Simulation summary

crystal & symmetry & system & method & remark & result & measured \\
\hline
orthorhombic MgTi3O & Cmcm, No. 63 & - & r²SCAN & - & mean atomic volume 14.8 Å3/atom & - \\
YSc5N6 & C2/m & - & DD-r2SCANH with spin-orbit coupling & - & bandgap difference (lowest direct − fundamental, DD-r2SCANH) 0.83 eV & - \\
La3Ni6Zn5 & Immm & - & r²SCAN & - & shear modulus μ 25 GPa; modulus of elasticity in tension 70 GPa & - \\
tetragonal Cu2MgSnSe4 & I-4, No. 82 & - & the study of doping limits (r2SCAN, against HSE06's band edges) & - & upper limit of the Fermi level under n-type doping, measured down from the CBM 0.26 eV; lowest Fermi level attainable by p-type doping, referenced to the VBM 0.24 eV; min(n-type doping limit below CBM, p-type doping limit above VBM) 0.24 eV & - \\
pyrite-type PbO2 & - & - & vdW-DF-cx & - & formation energy per atom -0.87 eV per atom & PbO2 (tetragonal, P42/mnm): formation enthalpy = -277 kJ/mol \\
monoclinic AlGe & P21/c, No. 14 & - & r²SCAN & - & crystal density 3.93 g cm⁻³; cohesive energy per atom 3.70 eV per atom & - \\
orthorhombic Ge3Se4 & P212121, No. 19 & - & r2SCAN+rVV10 & - & compression modulus 28 GPa & - \\
trigonal Co2AlSi2 & P-3m1, No. 164 & dilute solid solution of magnesium & r²SCAN & - & dilute heat of solution of Mg 1.01 eV; ΔH_sol(Mg) at saturation 1.21 eV; ΔV per Mg atom 3.1 Å^3 & - \\
ScMg2Ag & F-43m & neutral Mg vacancy, Mg-rich & r²SCAN & - & E_f 0.26 eV & - \\
Zn5Se4S & R3m & (11-20) surface & r²SCAN & - & E_surf 0.42 J m-2 & - \\
ScGa15As12P4 & R3m & - & r2SCANh & - & computed E_gap 1.92 eV & - \\
CsCl-type MgRh & Pm-3m & (110) surface & r2SCAN+rVV10 & - & WF 4.40 eV & - \\
monoclinic Mn5O8 & C2/m, No. 12 & - & r2SCAN+U & - & formation energy per atom -1.98 eV per atom & - \\
(010)-oriented orthorhombic TaWB surface & Cmcm, No. 63 & - & r²SCAN & - & E_surf 3.46 J m-2 & - \\
alpha-CsReO4 & I41/amd, No. 141 & - & r2SCAN+rVV10 & - & formation energy per atom -2.05 eV per atom & CsReO4 (Pnma): formation enthalpy = -1076 kJ/mol (298 K) \\
ZnPd3P16F48 & F-43m & - & r2SCAN+rVV10 & - & mean atomic volume 15.6 Å3/atom & - \\
rhombohedral TbBiTe3 & R3m, No. 160 & - & r2SCAN+rVV10 & - & crystal density 7.21 g cm⁻³; E_compound − E_competing phases 25 meV atom⁻¹ & - \\
DyCuOSe & P4/nmm & (001) surface & r²SCAN & may be polar & E_surf 1.66 J m-2 & - \\
YbAgGe & P-62m & - & r²SCAN & - & mean atomic volume 20.6 Å3/atom & volume = 19.81 Å³/atom (diffraction) \\
hexagonal Cr3AlC2 & P-6m2, No. 187 & - & r²SCAN & - & formation energy per atom -0.02 eV per atom & - \\
hexagonal BaMn2Fe4O11 & P63/mmc, No. 194 & - & r2SCAN+U & - & net spin moment 0.22 μ_B/atom & - \\
CuHg2GaSe4 & I-42m & (102) surface & r2SCAN+rVV10 & - & E_surf 0.43 J m-2 & - \\
monoclinic Y2(CN2)3 & C2/m, No. 12 & - & HSE & - & computed E_gap 3.57 eV & - \\
tetragonal GdWGe & P4/nmm, No. 129 & - & r²SCAN & - & crystal density 11.34 g cm⁻³; E_compound − E_competing phases 202 meV atom⁻¹; cohesive energy per atom 5.70 eV per atom; DOS(EF) 0.49 per eV per atom & - \\